DFT results

B3LYP run on AsIn₃P₂ [P3m1, #156] finished: calculated electronic band gap = 0.93 eV
GGA-PBEsol run on B₂InSb₃ [P3m1, #156] finished: heat of formation = 0.39 eV per atom
GW (G₀W₀@PBE) run on SSeW [Cm, #8], +3% uniaxial strain along [010] finished: calculated electronic band gap = 1.21 eV; vs observed: SSeW (P3m1): optical gap 1.9 eV (film, 1 layer, 0 K, photoluminescence)
rSCAN run on C₄Nb₃Ta₃ [P3m1, #156] (remark: doubtful: the average over energy may be far from the value at the Fermi level itself, and can even change the other way) finished: density of states within about 0.2 eV of the Fermi energy = 0.588 states/eV per atom